First-principles data

We ran DFT (LDA) on Ir3 Sc4 [No. 166] and found that its calculated band gap is 0.00 eV.
When Ge1 La1 Ni1 Sn2 [No. 107] is calculated with DFT-HSE06, the calculated band gap is 0.00 eV.
When Hf1 Mn1 Ti4 [No. 12] ((001) in-plane biaxial strain of -2.4%) is calculated with DFT (LDA), the calculated band gap is 0.00 eV.
When V3Sn (Pm-3n) is measured, the band gap is 0 eV (a metal, no gap). When A15 V₃Sn [No. 223] is calculated with DFT-HSE06, the calculated band gap is 0.00 eV.
When double perovskite Ba₂LuSbO₆ is calculated with DFT-HSE06, the calculated band gap is 5.41 eV.
We ran HSE06+D3 on BeZnBr4 [I222] and found that its calculated band gap is 5.43 eV.
We ran GW (G0W0@r2SCAN) on Ag1 As1 Mg1 S4 [No. 82] and found that its calculated band gap is 3.02 eV.
We ran DFT-HSE06 on Au1 Cl1 Li2 [No. 225] and found that its calculated band gap is 1.28 eV.